GaCoIr$_{2}$ (P4/mmm); DFT (PBEsol) (remark: not the ground state; without LO-TO splitting); top zone-centre optical mode: 249 cm-1
ordered Si$_{0.5}$Ge$_{0.125}$Sn$_{0.375}$ (Pmm2); DFT (r2SCAN) (remark: without LO-TO splitting); top zone-centre optical mode: 429 cm-1
cobalt monoboride (CoB) (Pnma), shear strain of +1.5% between the [001] and [010] directions; HISS (remark: without LO-TO splitting); top zone-centre optical mode: 745 cm-1
MnCo2Al (Fm-3m); DFT (PBEsol) (remark: without LO-TO splitting); top zone-centre optical mode: 360 cm-1
ordered Cd$_{0.75}$Hg$_{0.25}$Te (R3m), +2.25% axial strain along [1-100] at fixed cross-section; DFT (r2SCAN) (remark: without LO-TO splitting); top zone-centre optical mode: 150 cm-1
CuNaC$_{2}$ (P4/mmm); vdW-DF3-opt2 (remark: without LO-TO splitting); top zone-centre optical mode: 1976 cm-1
In4GaAs3Sb2 (R3m); PET-OMat-S (machine-learned potential) (remark: without LO-TO splitting); top zone-centre optical mode: 206 cm-1
In3Ga2As5 (R3m), +3% biaxial strain in the (0001) plane; DFT (PBEsol) (remark: without LO-TO splitting); top zone-centre optical mode: 251 cm-1; vs expt.: unstrained In0.6Ga0.4As (alloy, F-43m): highest zone-centre phonon 255 cm⁻¹ (far-infrared reflectivity)